Simulation summary

MACE-MPA-0 (machine-learned potential) gives Nb1 Ru2 Ti1 [P4/mmm, no. 123] (remark: without LO-TO splitting) a highest zone-center phonon of 279 cm-1. PET-OMAD-S (machine-learned potential) predicts that CaGe [Cmcm] (remark: without LO-TO splitting) has a highest zone-center phonon of 218 cm-1. PET-OMAD-S (machine-learned potential) gives Bi2 Br1 Lu1 O4 [P4/mmm, no. 123] (remark: without LO-TO splitting) a highest zone-center phonon of 496 cm-1. LDA gives 3R-CuInO₂ (at 6 GPa) (remark: without LO-TO splitting) a highest zone-center phonon of 718 cm-1. In the lab, CuInO2 (3-layer polytype, R-3m) at ambient pressure shows a highest zone-centre phonon of 678 cm⁻¹ (powder, Raman).